DFT results

| crystal | symmetry | system | theory | volume [Å³ per atom] | experiment |
|---|---|---|---|---|---|
| InBrCl$_2$ | P1, #1 | - | rVV10 | 28.5 | - |
| ZrMoGe$_4$ | Cmmm, #65 | - | LDA | 16.0 | - |
| AgCuAl$_2$S$_4$ | I$\bar{4}$2m, #121 | - | HISS | 19.8 | - |
| Sr$_2$RuRhFe$_2$Si$_4$ | C222, #21 | - | r2SCAN | 17.6 | - |
| LuBiV$_2$O$_8$ | I$\bar{4}$, #82 | - | AM05+U | 12.1 | - |
| Ga$_3$AsSb$_2$ | P$\bar{4}$m2, #115 | - | r2SCAN | 26.7 | - |
| Pb$_2$SeTe | P4/nmm, #129 | - | HSE06 | 32.1 | - |
| CsK$_4$H$_5$ | C2/m, #12 | ε$_{biax}$ = -1.5% in the (001) plane | PBEsol | 23.2 | - |
| CaLaZnIn | F$\bar{4}$3m, #216 | - | HSE06 | 28.2 | - |
| Rb$_2$CdF$_2$I$_2$ | I4/mmm, #139 | - | r2SCAN | 28.8 | - |
| In2AlN3 | P3m1 | - | N12 | 13.6 | - |
| NbVF$_6$ | I4/mmm, #139 | -0.5% [110] uniaxial strain | PBEsol | 15.7 | - |
| CuAu | Pmma, #51 | - | EAM (force field) | 14.4 | CuAu (P4/mmm): volume = 14.39 Å³/atom (diffraction) |
| AgZn$_5$ | P$\bar{6}$2m, #189 | - | r2SCAN | 14.5 | - |
| Zn$_2$SeS | P$\bar{4}$m2, #115 | periodic 4/4 multilayer | Stillinger-Weber (force field) | 21.3 | - |
| Cs$_2$Na$_3$LiAsP | Pm, #6 | - | PET-OMat-S (machine-learned potential) | 32.2 | - |